Computed values

According to r²SCAN, AgCd2In2NaS6 [#7] (superlattice period 2 + 2) has a heat of formation of -0.79 eV atom⁻¹.
At the r²SCAN level, B2CNiPtY [#67] (superlattice period 1 + 1) shows a heat of formation of -0.66 eV atom⁻¹.
According to GGA-PBEsol, AlGa3Sr [#107] has a heat of formation of -0.38 eV atom⁻¹.
According to PET-OMat-S (machine-learned potential), CoGe2V [#129] has a heat of formation of -0.17 eV atom⁻¹.
At the r²SCAN level, Al3CoCuNi [#51] (superlattice period 2 + 2) (remark: doubtful: it includes the strain energy of another functional's geometry) shows a heat of formation of -0.51 eV atom⁻¹.
According to SG4, Ba8PbGeP2 [P4/mmm] (2 + 2 superlattice) (remark: doubtful: it includes the strain energy of another functional's geometry) has a heat of formation of -0.63 eV atom⁻¹.
According to r²SCAN, Sc4BC [Imma] (1 + 1 superlattice) has a heat of formation of -0.35 eV atom⁻¹.
According to RPA@r2SCAN, MoN2Nb [#194] has a heat of formation of -0.80 eV atom⁻¹.
According to r²SCAN, TaNbRu2Co2Pt2 [Pmmm] (2 + 2 superlattice) has a heat of formation of -0.38 eV atom⁻¹.
At the rev-vdW-DF2 level, Zr4S5Se2Te [P3m1] shows a heat of formation of -1.51 eV atom⁻¹.
At the r²SCAN level, Ba3PtPd4Au4 [P2] (2 + 2 superlattice) shows a heat of formation of -0.64 eV atom⁻¹.
At the r²SCAN level, BiSbSc2 [#156] (superlattice period 2 + 2) shows a heat of formation of -1.00 eV atom⁻¹.
At the vdW-DF-cx level, CZr4 [#221] (remark: doubtful: it includes the strain energy of another functional's geometry) shows a heat of formation of -0.29 eV atom⁻¹.
At the SevenNet-0 (machine-learned potential) level, Sc4CoZnAl2 [R-3m] shows a heat of formation of -0.42 eV atom⁻¹.
At the SevenNet-0 (machine-learned potential) level, Pb3Se4Sn [#12] shows a heat of formation of -0.54 eV atom⁻¹.
At the LDA level, ZrTiPt2Si4 [Amm2] (1 + 1 superlattice) (remark: doubtful: it includes the strain energy of another functional's geometry) shows a heat of formation of -0.78 eV atom⁻¹.
According to MACE-MPA-0 (machine-learned potential), LuN4Ta2Y [#164] (superlattice period 3 + 3) has a heat of formation of -1.57 eV atom⁻¹.
According to r²SCAN, CoNiTa4 [#65] (superlattice period 2 + 2) has a heat of formation of -0.21 eV atom⁻¹.
According to SCAN+rVV10, Ag4AuPt [#164] (superlattice period 3 + 3) (remark: doubtful: it includes the strain energy of another functional's geometry) has a heat of formation of -0.03 eV atom⁻¹.
At the r²SCAN level, AlBi2GaSn [#123] (superlattice period 2 + 2) (remark: doubtful: it relaxed to a cell whose proportions differ from the given one's by over 8%) shows a heat of formation of 0.23 eV atom⁻¹.
According to MS2, TaPd3 [Pmmn] (remark: doubtful: it includes the strain energy of another functional's geometry) has a heat of formation of -0.48 eV atom⁻¹. Experiment gives TaPd3 (I4/mmm) a formation enthalpy of -144.4 kJ/mol (direct synthesis calorimetry at 1473 K).
At the r²SCAN level, OSTe2U2 [#11] (superlattice period 2 + 2) (remark: doubtful: the cell isn't fully relaxed) shows a heat of formation of -1.92 eV atom⁻¹.
At the PET-MAD-S 1.6 (machine-learned potential) level, Au2In3 [P-3m1] shows a heat of formation of -0.22 eV atom⁻¹.
At the GGA-PBEsol level, BiInAsP [R3m] (1 + 1 superlattice) shows a heat of formation of 0.07 eV atom⁻¹.
At the GGA-PBEsol level, CrFeGe2 [#225] shows a heat of formation of 0.06 eV atom⁻¹.
According to PET-MAD-S 1.6 (machine-learned potential), At4CdMg [#82] (superlattice period 3 + 3) (remark: doubtful: it relaxed to a cell whose proportions differ from the given one's by over 8%) has a heat of formation of -0.89 eV atom⁻¹.
According to r²SCAN, Ga2GeTe [#166] has a heat of formation of 0.04 eV atom⁻¹.
According to SCAN, CsCl-type AlIr has a heat of formation of -1.19 eV atom⁻¹. When AlIr (Pm-3m) is measured, the formation enthalpy is -185.5 kJ/mol (powder, direct synthesis calorimetry).
According to MACE-MPA-0 (machine-learned potential), MgTaPtAu [P4/mmm] (2 + 2 superlattice) has a heat of formation of -0.52 eV atom⁻¹.
According to MACE-MPA-0 (machine-learned potential), Al2Co2FeHfIr2 [#115] has a heat of formation of -0.59 eV atom⁻¹.
According to r²SCAN, BiNbO4 [#36] has a heat of formation of -2.33 eV atom⁻¹.
At the r²SCAN level, SrPbH2O2ClBr [P3m1] (2 + 2 superlattice) shows a heat of formation of -1.76 eV atom⁻¹.